compound, space group, system, theory, remark, highest optical phonon frequency at Γ [cm-1], experiment
rhombohedral MnPtBr6 (manganese platinum bromide), R-3, -, r2SCAN, not the ground state; without LO-TO splitting, 211, -
cubic Cs2TiBr6 (cesium titanium bromide), Fm-3m, in the Cs2ZrBr6 lattice, r2SCAN, without LO-TO splitting, 248, -
MnBeZn2O4, I-42m, -2.4% uniaxial strain along [110], CAM-B3LYP, without LO-TO splitting, 672, -
Ba2Ag5LaSe5S, Cm, -0.5% biaxial strain in the (010) plane, r2SCAN, without LO-TO splitting, 229, -
orthorhombic ordered ZnS0.75Te0.25, Amm2, -, r2SCAN, without LO-TO splitting, 308, -
cubic NbFePbSrO6, F-43m, -, PBEsol, not the ground state; without LO-TO splitting, 747, -
monoclinic ordered In0.25Al0.75P, Pm, -, PET-OMAD-S (machine-learned potential), without LO-TO splitting, 436, -
tetragonal intermetallic NbNiCu2, P4mm, in the MoNiCu2 lattice, MACE-MPA-0 (machine-learned potential), without LO-TO splitting, 255, -
ZnTe (zinc telluride), -, uniaxial strain ∥ [111]: +0.5%, r2SCAN, without LO-TO splitting, 176, "unstrained ZnTe (zinc blende, F-43m): highest zone-centre phonon 177 cm⁻¹ (single crystal, 300 K, off-resonance Raman)"
tetragonal intermetallic Co2PtNi, I4/mmm, biaxially strained by -2% in the (100) plane, EAM (force field), without LO-TO splitting, 290, -
orthorhombic SrCdO2 (strontium cadmium oxide), Pnma, -, r²SCAN+D3(BJ)-ATM, without LO-TO splitting, 549, -
cubic intermetallic NbRu2Al, Fm-3m, uniaxial strain ∥ [001]: -0.8%, HSE06, without LO-TO splitting, 319, -
orthorhombic Sr2PdO4 (strontium palladium oxide), Cmmm, -, WC, without LO-TO splitting, 495, -
tetragonal GeSe2, P4_12_12, -, LDA, without LO-TO splitting, 290, -
Al5P2As2Bi, R3m, -0.5% biaxial strain in the (0001) plane, PET-OMAD-S (machine-learned potential), without LO-TO splitting, 434, -
RbCsMgCl4, I4mm, -, PBEsol, without LO-TO splitting, 270, -
CsBC, P63/mmc, -, PBEsol, without LO-TO splitting, 741, -
monoclinic BiCaBO4, C2/m, -, PBEsol, without LO-TO splitting, 1337, -
tetragonal RbCsGeCl4, I4mm, uniaxial strain ∥ [110]: +2%, PBEsol, without LO-TO splitting, 203, -
Pd2Cu2Zn, I4/mmm, -, r2SCAN, without LO-TO splitting, 222, -
orthorhombic Zr2Si3C5, Imm2, -, PBEsol, without LO-TO splitting, 878, -
α-SeO2, -, shear strain of +1.5% between the [110] and [001] directions, SevenNet-0+D3(BJ) (machine-learned potential), without LO-TO splitting, 858, -
orthorhombic Hg3K3Rb3Te2Se, Imm2, -, r2SCAN, without LO-TO splitting, 112, -
orthorhombic ordered GaP0.75Sb0.25, Amm2, in the In4P3Sb lattice, PET-MAD-S 1.6+D3(BJ) (machine-learned potential), without LO-TO splitting, 280, -
rhombohedral VMo2CrO6 (vanadium molybdenum chromium oxide), R3, P = 4 GPa, PBEsol, without LO-TO splitting, 709, -
orthorhombic Cs3H2F, Immm, P = 1.5 GPa, r2SCAN, without LO-TO splitting, 683, -
tetragonal Ni4BC, P4/mmm, -, HSE06, without LO-TO splitting, 597, -
monoclinic Li2GeS3, Cc, -, PBEsol, without LO-TO splitting, 425, -
Ga4Se3S, P63mc, +2.4% biaxial strain in the (0001) plane, rVV10, without LO-TO splitting, 291, "unstrained Ga4Se3S (alloy, P-6m2): highest zone-centre phonon 324.9 cm⁻¹ (300 K, Raman scattering)"
orthorhombic Ga2SeTe2, Imm2, -, r2SCAN, without LO-TO splitting, 265, -
Hg4SSeTe2, I-42m, +1.2% uniaxial strain along [110], PET-OMat-S+D3(BJ) (machine-learned potential), without LO-TO splitting, 225, -
monoclinic ordered Cs0.5Na0.5GeF3, Pm, -, r2SCAN, without LO-TO splitting, 569, -